PBEsol gives Mn_{Sb} (site 3 of 3) in hexagonal Sb2Te (P-3m1, #164) (1 in 24) a density of states within about 0.4 eV of the Fermi energy of 0.245 states/eV per atom, a spin polarization P close to the Fermi level of 15.23 %, a total spin moment per cell of 4.356 Bohr magnetons and a maximum spin magnetic moment on a single atom of 4.503 Bohr magnetons.
PBEsol gives the (100) surface of beta-ZrSi (Cmcm) (5.6 Å film) a work function φ of 3.92 eV.
HSE06 predicts that Au_{Mg} (site 3 of 3) in Mg9In4 (I4/m, #87) (1 in 27) has a substitutional energy of -0.63 eV.
r2SCAN gives ordered Zn0.5Cd0.5GeO3 (R3, #146) a formation energy per atom of -1.63 eV per atom.
SevenNet-0 (machine-learned potential) gives Pd3InSn (C2/m, #12) a formation energy per atom of -0.50 eV per atom.
vdW-DF-cx gives the (110) facet of HfIrCuAl (F-43m, #216) (6.6 Å film) (remark: doubtful) a density of states within about 0.2 eV of the Fermi energy of 0.566 states/eV per atom.
r2SCAN predicts that CsScS2 (P6_3/mmc, #194) has a formation energy per atom of -2.00 eV per atom.
HSE06+D3 gives Sb2SeTe2 (C2/m, #12) a lattice constant a of 21.70 Å, a unit cell dimension b of 4.177 Å, a lattice constant c of 11.26 Å, a crystallographic density D_x of 6.284 g/cc, an avg. NN distance r_NN of 2.907 Å and a β (conventional cell) of 116.1 degrees.
r2SCAN+rVV10 gives Fe_{Mn} (site 2 of 3) in Mn3WO6 (R3, #146) (1 in 12) a computed width of the largest electronic gap close to E_F of 1.012 eV and a computed E_gap (HOMO-LUMO) of 0.000 eV.
HSE06+D3(BJ) gives a two-dimensional crystal of Sb2S2Te (R3m, #160) (2 layers) an effective mass of electrons of 0.16 m_e.
r2SCAN predicts that CdS (Cm, #8) has a volume of 25.5 Å³ per atom. Measurements on CdS (F-43m) find a volume of 24.81 Å³/atom (diffraction).
LDA predicts that SrPdIn2Ga2 (Cmc21) has a formation energy per atom of -0.51 eV per atom.